Benchmark for Eu2PdH4 (Pnma)

Volume. In the lab it is 13.93 Å³/atom (diffraction). Calculations give 13.58 Å³/atom with DFT-r2SCAN.